DFT results

With DFT-r2SCAN, we obtain for Zr$_3$SiC$_2$ (#194) a mass density of 5.93 g/cm³, a signed distance to the hull of all other phases (positive above) of 76 meV/atom, an atomization energy per atom of 7.07 eV/atom and a DOS at E$_F$ of 0.28 per eV per atom.

Calculations on Mo$_3$NbO$_{11}$ (#8) with r2SCAN+rVV10 yield a mass density of 4.48 g/cm³, a signed distance to the hull of all other phases (positive above) of 24 meV/atom, an atomization energy per atom of 6.02 eV/atom and a DOS at E$_F$ of 0.17 per eV per atom.

Calculations on MgVO3 (P-1) with DFT-r2SCAN yield a bulk modulus K of 174 GPa.

With HSE06 with spin-orbit coupling, we obtain for SiSe (#14) a HSE06 direct–fundamental gap difference including SOC of 0.00 eV and a spin–orbit lowering of the HSE06 gap E$_g$ of 0.01 eV.

Calculations on Be$_5$Sb$_2$Te$_4$ (#141) with r2SCAN+rVV10 yield a modulus of rigidity (G) of 41 GPa and a Young's modulus of 100 GPa.

With DFT-r2SCAN, we obtain for TcRu$_{11}$O$_{47}$Br (#1) (gap: HSE06, wavelength: 589, thickness: 500) a calculated Kane energy at the minimum direct band gap of 0.04 eV.

Experiment gives SnS2 (P-3m1) a formation enthalpy of -167 kJ/mol (298 K). With r2SCAN+rVV10, we obtain for 2H-SnS$_2$ a ΔH$_f$ of -0.52 eV/atom.

With DFT-r2SCAN, we obtain for NbBiCe$_2$Ba$_4$O$_{12}$ (#148) a magnetization M of 0.00 Bohr magnetons per atom.

Calculations on Re$_3$HfN$_6$ (#193) with DFT-r2SCAN yield a bulk modulus K of 246 GPa.

With DFT-r2SCAN, we obtain for Rh2SiAs (Pmn21) a bulk modulus K of 191 GPa.

Calculations on Bi$_2$Cu$_3$Pt$_2$Sb$_4$ (#164) with r2SCAN+D4 yield a mass density of 10.39 g/cm³ and a DOS at E$_F$ of 0.35 per eV per atom.

With DFT-r2SCAN, we obtain for NdPrF$_6$ (#5) an average volume per atom of 13.0 Å³ per atom.

Experimentally, FeCuO2 (delafossite, rhombohedral, R-3m) has a saturation moment per atom of 1.25 μB (powder, in a saturating field, 8 K, pulsed-field magnetization). Experimentally, FeCuO2 (R-3m) has an ordered moment of 4.4 μB (for Fe, by neutron diffraction). Calculations on 2H-FeCuO$_2$ with DFT-r2SCAN yield a site magnetic moment (max.) of 3.86 Bohr magnetons, a μ$_{0M}$ of 0.00 T and an E(lowest non-FM order) − E(FM) of -36.4 meV per magnetic atom.

With DFT-r2SCAN, we obtain for In$_3$MgTe$_4$ (#221) an average volume per atom of 29.4 Å³ per atom.

With r2SCAN+rVV10, we obtain for InAl2SbAs2 (Cmc21) a calculated energy gap of 1.30 eV.

With r2SCAN (on a learned potential's structures, which DFT didn't relax again where its forces were small, with any size correction from that potential's own relaxations), we obtain for CdB$_2$O$_4$ (#173) (ion: Cu, by: interstitial, directions: 1) a copper interstitial migration energy along the most favorable pathway of 2.01 eV.